First-principles data

CuIr (space group P4/mmm, no. 123), 1/1 superlattice / BLYP / average DOS within approximately ±0.4 eV of the Fermi level: 1.382 states/eV per atom / direction-averaged ωp: 7.361 eV / Drude ħω_p (ab-plane component): 7.987 eV / Drude plasma energy ħω_p along the c axis: 5.913 eV / ρ × λ (directional average): 4.498 10⁻¹⁶ Ω m² / (ρλ)_ab: 4.037 10⁻¹⁶ Ω m²
Sc2PBi (space group R-3m, no. 166) / PBE / average DOS within approximately ±0.4 eV of the Fermi level: 0.489 states/eV per atom
YAl2Ge2 (space group P-3m1) / PBE / average DOS within approximately ±0.4 eV of the Fermi level: 0.299 states/eV per atom
CrMo (space group Cmme, no. 67), 2/2 superlattice / PBE / average DOS within approximately ±0.4 eV of the Fermi level: 0.819 states/eV per atom
PdCoSi2 (space group Pmc21, no. 26) / PBE / average DOS within approximately ±0.4 eV of the Fermi level: 0.319 states/eV per atom
Ag2CuIn (space group Pmm2, no. 25) / PBE / average DOS within approximately ±0.4 eV of the Fermi level: 0.294 states/eV per atom
tetragonal titanium hydride / PBE / average DOS within approximately ±0.4 eV of the Fermi level: 0.392 states/eV per atom
HfTaNbC3 (space group P3m1) / revPBE / average DOS within approximately ±0.4 eV of the Fermi level: 0.279 states/eV per atom
TiNbCu2Al4 (space group P-4m2, no. 115) / PBEsol / average DOS within approximately ±0.4 eV of the Fermi level: 0.746 states/eV per atom
PdNiSTe (space group P3m1, no. 156) / PBE+D2 / average DOS within approximately ±0.4 eV of the Fermi level: 0.599 states/eV per atom
hcp iridium (space group P63/mmc, no. 194) / WC / average DOS within approximately ±0.4 eV of the Fermi level: 1.180 states/eV per atom
ZrN (space group P63/mmc) / LDA / average DOS within approximately ±0.4 eV of the Fermi level: 0.300 states/eV per atom
rhodium (Rh) / TPSS / average DOS within approximately ±0.4 eV of the Fermi level: 1.365 states/eV per atom / direction-averaged ωp: 10.09 eV / ρ × λ (directional average): 3.234 10⁻¹⁶ Ω m² [experiment: plasma energy 4.16 eV (from infrared Drude fit, optical); Rh (Fm-3m): product of resistivity and mean free path 4.5 10⁻¹⁶ Ω m² (film, by Fuchs' model, Fuchs-Sondheimer fit of resistivity against thickness)]
TiMoSiGe (space group P-6m2, no. 187), 2/2 superlattice / PBE / average DOS within approximately ±0.4 eV of the Fermi level: 0.619 states/eV per atom
SrNaInHg (space group P4/mmm), 2 + 2 superlattice / r²SCAN+SOC / average DOS within approximately ±0.4 eV of the Fermi level: 0.530 states/eV per atom
AlVSe4 (space group P2/m) / r2SCAN / average DOS within approximately ±0.4 eV of the Fermi level: 0.425 states/eV per atom / spin polarization near EF: 41.07 % / largest single-site spin moment (m_max): 0.878 μ_B
Ta2NbN3 (space group P-62m, no. 189) / PBE / average DOS within approximately ±0.4 eV of the Fermi level: 0.077 states/eV per atom
A15 Nb3Pt / rev-vdW-DF2 / average DOS within approximately ±0.4 eV of the Fermi level: 1.108 states/eV per atom
ZrNbTi2Ge4 (space group P2/m, no. 10), 2/2 superlattice / PBE / average DOS within approximately ±0.4 eV of the Fermi level: 0.521 states/eV per atom
TaSbNb2C2S2 (space group Pmm2, no. 25), 1/1 superlattice / PBE+rVV10L / average DOS within approximately ±0.4 eV of the Fermi level: 0.306 states/eV per atom
Hf2S2TeSe (space group P3m1, no. 156), 2/2 superlattice / rev-vdW-DF2 / average DOS within approximately ±0.4 eV of the Fermi level: 0.149 states/eV per atom
Be4CuCd (space group F-43m) / PBE (remark: doubtful) / average DOS within approximately ±0.4 eV of the Fermi level: 0.158 states/eV per atom
Ti2WMoSi4 (space group Pmm2, no. 25) / LDA / average DOS within approximately ±0.4 eV of the Fermi level: 0.464 states/eV per atom
Ru2Cu (space group P-3m1) / revPBE / average DOS within approximately ±0.4 eV of the Fermi level: 1.036 states/eV per atom
YAuGe (space group P63mc, no. 186) / PBE (remark: doubtful) / average DOS within approximately ±0.4 eV of the Fermi level: 0.192 states/eV per atom
NbWMo6 (space group Pmmm), 1 + 1 superlattice / LDA / average DOS within approximately ±0.4 eV of the Fermi level: 0.551 states/eV per atom
LaSiGe (space group I-4m2), 1 + 1 superlattice / r2SCAN / average DOS within approximately ±0.4 eV of the Fermi level: 0.442 states/eV per atom
NbWSe2S2 (space group P-6m2), 2 + 2 superlattice / vdW-DF-cx (remark: doubtful) / average DOS within approximately ±0.4 eV of the Fermi level: 0.418 states/eV per atom
Y2HfTiC8 (space group Pmmm), 1 + 1 superlattice / PBE / average DOS within approximately ±0.4 eV of the Fermi level: 0.227 states/eV per atom
Co2Cu2AlGaAs2 (space group P21), 2 + 2 superlattice / r2SCAN / average DOS within approximately ±0.4 eV of the Fermi level: 0.408 states/eV per atom
PdRuNi2Ge2Si2 (space group Pm, no. 6), 1/1 superlattice / r²SCAN+rVV10 / average DOS within approximately ±0.4 eV of the Fermi level: 0.255 states/eV per atom
Mg2Zn2SSeTe2 (space group P4mm, no. 99), 1/1 superlattice / PBE / average DOS within approximately ±0.4 eV of the Fermi level: 0.128 states/eV per atom